Simulation summary

Calculations on a (010)-oriented Ca$_2$ZrSnS$_6$ surface in P2$_1$/c (d$_{slab}$ = 10.5 Å) with PBE0@PBE yield a calculated minimum direct energy gap of 2.581 eV. Calculations on a (010)-oriented LiMgCl$_2$Br surface in P2$_1$/m (d$_{slab}$ = 11.3 Å) with r²SCAN+D3(BJ) yield a calculated minimum direct energy gap of 5.551 eV. Calculations on a (010)-oriented In$_3$Al$_2$N$_3$P$_2$ surface in Cm (d$_{slab}$ = 5.4 Å) with HSE06 yield a calculated minimum direct energy gap of 1.754 eV. In experiments on bulk PbS0.5Se0.5 (alloy, Fm-3m), the band gap is 0.33 eV (300 K). With HSEsol, we obtain for a (110)-oriented ordered PbS$_{0.5}$Se$_{0.5}$ surface in I4$_1$/amd (d$_{slab}$ = 8.5 Å) a calculated minimum direct energy gap of 1.878 eV. Calculations on a (010)-oriented Ge$_6$TeSe$_5$ surface in Cm (d$_{slab}$ = 17.8 Å) with PBE0@PBE yield a calculated minimum direct energy gap of 1.581 eV. In experiments on bulk MgSe (zinc blende, F-43m), the band gap is 4.05 eV (300 K). Calculations on a (10$\bar{1}$0)-oriented NiAs-type MgSe surface (d$_{slab}$ = 10.0 Å) with HSE06 yield a calculated minimum direct energy gap of 2.975 eV. With PBEsol, we obtain for a (100)-oriented NaBGeO$_4$ surface in I$\bar{4}$ (d$_{slab}$ = 4.8 Å) a calculated minimum direct energy gap of 4.163 eV. With HSE06, we obtain for HgP$_2$ in Cm a calculated minimum direct energy gap of 1.154 eV and a hole effective mass (harmonic mean over directions) of 1.183 m0.